First-principles data

At the DFT (r2SCAN) level, Rb4LiCu3F12 [I4/mmm] shows a volume of 13.6 Å³/atom.
According to DFT (r2SCAN), hexagonal Ir3YSi2 [P6/mmm] has a volume of 16.1 Å³/atom.
At the r2SCAN+rVV10 level, triclinic C13H16N6O [P-1] shows a volume of 8.4 Å³/atom.
At the r2SCAN+rVV10 level, triclinic C22H22CoN8O6S2 [P-1] shows a volume of 10.2 Å³/atom.
According to r2SCAN+rVV10, triclinic C10H12CdN10O12 [P-1] has a volume of 9.4 Å³/atom. Experiment gives C10H12CdN10O12 (P-1) a volume of 10.02 Å³/atom (295 K, diffraction).
According to DFT (r2SCAN), orthorhombic Ga4Sc4Y3 [Immm] has a volume of 23.4 Å³/atom.
At the r2SCAN+rVV10 level, monoclinic NpScBr6 [C2/m] shows a volume of 32.4 Å³/atom.
At the DFT (r2SCAN) level, monoclinic Ga2CaAs2 [P2/m] shows a volume of 22.8 Å³/atom.
According to DFT (r2SCAN), tetragonal Zn3AuNi2 [P4/mmm] has a volume of 13.0 Å³/atom.
At the DFT (r2SCAN) level, monoclinic RuVNb3 [C2/m] shows a volume of 16.1 Å³/atom.
According to r2SCAN+rVV10, rhombohedral Y4P2Te [R-3m] has a volume of 26.6 Å³/atom.
At the DFT (r2SCAN) level, Sc2Co3Ru [R-3m] shows a volume of 14.5 Å³/atom.
At the DFT (r2SCAN) level, Ti2CrIr2AuAl2 [P-4m2] shows a volume of 14.5 Å³/atom.
At the DFT (r2SCAN) level, Mg3CrRh4 [P4/mmm] shows a volume of 14.3 Å³/atom.
According to DFT (r2SCAN), orthorhombic AlLiB14 [Imma] has a volume of 7.7 Å³/atom.
According to DFT (r2SCAN), tetragonal Al2Mg6Sr [P4/mmm] has a volume of 24.4 Å³/atom.
According to DFT (r2SCAN), hexagonal RuY3Ba [P6_3/mmc] has a volume of 34.0 Å³/atom.
At the DFT (r2SCAN) level, Sc5HfZn6 [Cmmm] shows a volume of 18.3 Å³/atom.
At the DFT (r2SCAN) level, Ba2Pd6GeBi [C2/m] shows a volume of 23.6 Å³/atom.
According to DFT (r2SCAN), rhombohedral Zn3RuCa2 [R-3m] has a volume of 18.6 Å³/atom.
At the DFT (r2SCAN) level, tetragonal Ga3Ni12Co [P4/mmm] shows a volume of 11.0 Å³/atom.
According to DFT (r2SCAN), rhombohedral Al3KCs2F12 [R-3m] has a volume of 15.0 Å³/atom.
At the DFT (r2SCAN) level, CaPd2P2 [P4/nmm] shows a volume of 17.2 Å³/atom.
At the r2SCAN+rVV10 level, orthorhombic BaLiCs2Br5 [Cmc2_1] shows a volume of 38.2 Å³/atom.
At the r2SCAN+U level, trigonal NiZn2Rb3F9 [P-3m1] shows a volume of 13.7 Å³/atom.
According to DFT (r2SCAN), tetragonal Au8Pd4Ca [I4/mmm] has a volume of 18.2 Å³/atom.
At the DFT (r2SCAN) level, trigonal Al6GaCu10 [P-31m] shows a volume of 13.0 Å³/atom.
At the DFT (r2SCAN) level, orthorhombic Pt4Tm5 [Pnma] shows a volume of 21.8 Å³/atom.
According to r2SCAN+U, CaMn6SiO12 [I41/acd] has a volume of 10.7 Å³/atom. Experiment gives it a volume of 10.52 Å³/atom (diffraction).
At the DFT (r2SCAN) level, BaMgAlGe2 [I-4m2] shows a volume of 24.0 Å³/atom.
At the r2SCAN+rVV10 level, orthorhombic ZrRb2SeS2 [Cmcm] shows a volume of 31.2 Å³/atom.
At the r2SCAN+rVV10 level, monoclinic CuSrCsI4 [P2_1/m] shows a volume of 39.5 Å³/atom.